First-principles data

| Compound | Space group | Case | Method | Remark | Result | lab value |
|---|---|---|---|---|---|---|
| BaSrRu2O6 | P4/mmm | - | MACE-MPA-0 (machine-learned potential) | - | ΔE_f -1.88 eV atom⁻¹ | - |
| AgAu3O2 (silver gold oxide) | #166 | -0.75% biaxial strain in the (0001) plane | TPSS | - | directionally averaged hole effective mass (harmonic mean) 0.347 m_0; E_strained − E_unstrained 0.435 meV per atom; average in-plane stress (tensile positive) -0.478 GPa | - |
| Hf3ZrS5Se3 | Pm | +3% uniaxial strain along [100] | PBE+D3(BJ) | - | directionally averaged hole effective mass (harmonic mean) 0.293 m_0; E_strained − E_unstrained 7.589 meV per atom; uniaxial stress σ (positive in tension) 3.607 GPa | - |
| ZrSeTe | #187 | - | rev-vdW-DF2 | - | ΔE_f -0.98 eV atom⁻¹ | - |
| Ca2HfSnO6 (calcium hafnium tin oxide) | #12 | - | SevenNet-0+D3(BJ) (machine-learned potential) | - | lowest zone-center optical phonon frequency (negative if imaginary) 48.30 1/cm | - |
| ZrTi2N3 (zirconium titanium nitride) | #139 | -1% biaxial strain in the (001) plane | PBEsol | - | (001) out-of-plane strain 0.431 % | - |
| rock-salt SnAs | Fm-3m | - | LDA | - | bulk modulus 76 GPa | - |
| ScInN2 (scandium indium nitride) | #123 | - | LDA | - | Hill-averaged shear modulus G_H 126.6 GPa; VRH Young's modulus 314.2 GPa; single-crystal elastic constant C11 399.4 GPa; single-crystal elastic constant C12 92.09 GPa; single-crystal elastic constant C13 129.7 GPa | - |
| CuAlCl4 | Cmmm | at 6 GPa | SCAN | - | calculated E_gap 2.05 eV | CuAlCl4 (P-42c) at ambient pressure: optical gap 4.39 eV (powder, diffuse reflectance) |
| In2GaAlS6 (indium gallium aluminum sulfide) | #146 | - | PBE | - | ΔE_f -0.64 eV atom⁻¹ | - |
| PbCu2PAs | #99 | - | PET-OMAD-S (machine-learned potential) | - | single-crystal elastic constant C11 76.68 GPa; single-crystal elastic constant C12 40.14 GPa; single-crystal elastic constant C13 50.09 GPa; single-crystal elastic constant C33 98.01 GPa; single-crystal elastic constant C44 -8.48 GPa | - |
| SnGe3O8 | #71 | - | MS2 | - | average volume per atom 10.2 A^3/atom | - |
| wurtzite AlAs | P63mc | - | PBEsol | without LO-TO splitting | ω_max(Γ) 357 1/cm | AlAs (zinc blende, F-43m): highest zone-centre phonon 363 cm⁻¹ (Raman) |
| Na4SSe | P4/mmm | -2% biaxial strain in the (001) plane | LDA | - | electron effective mass m* 0.24 m_0 | - |
| H | I4/mmm | - | GW (G0W0@LDA) | - | calculated E_gap 14.29 eV | H2 (solid, P63/mmc): band gap 15.0 eV (solid molecular hydrogen) |
| Cs2TlBiF6 (cesium thallium bismuth fluoride) | #225 | - | LDA | - | calculated E_gap 2.90 eV | - |
| beta-MnNi | - | on the lattice of NiGa | MACE-MPA-0 (machine-learned potential) | - | Hill-averaged shear modulus G_H 69.70 GPa; VRH Young's modulus 183.8 GPa; single-crystal elastic constant C11 204.6 GPa; single-crystal elastic constant C12 150.8 GPa; single-crystal elastic constant C44 129.0 GPa; VRH Poisson's ratio 0.319 | - |
| ferroelectric orthorhombic HfO2 | - | - | PBEsol | - | relative energy E_rel (reference: P21/c structure) 21.43 meV per atom | - |
| Ti3VO6 (titanium vanadium oxide) | #146 | - | PBEsol | - | length of lattice vector a 4.997 Å; unit cell dimension c 13.95 Å; density 4.797 g/cm^3; average nearest-neighbor distance 1.975 Å | - |
| ZrHf5C2N4 | #164 | - | PBE | - | calculated E_gap 0.00 eV | - |
| 2H-CuAlO2 | P63/mmc | at 4 GPa | PET-OMAD-S (machine-learned potential) | - | average volume per atom 9.7 A^3/atom | CuAlO2 (P63/mmc) at ambient pressure: volume 9.99 Å³/atom (diffraction) |
| corundum-type Ta2Mg4O9 | - | +1.2% biaxial strain in the (11-20) plane | HSE06@PBE | - | calculated min. direct gap 6.176 eV | - |
| Hg4ZnS2Se3 | Imm2 | - | PBEsol | - | density 7.444 g/cm^3; average nearest-neighbor distance 2.493 Å; length of lattice vector a 4.187 Å; lattice parameter b 20.97 Å; unit cell dimension c 5.938 Å; average Hg-site bond length (4 nearest neighbors) 2.615 Å | - |
| Sc3AlO6 (scandium aluminum oxide) | #146 | - | MACE-MPA-0 (machine-learned potential) | - | bulk modulus 178 GPa | - |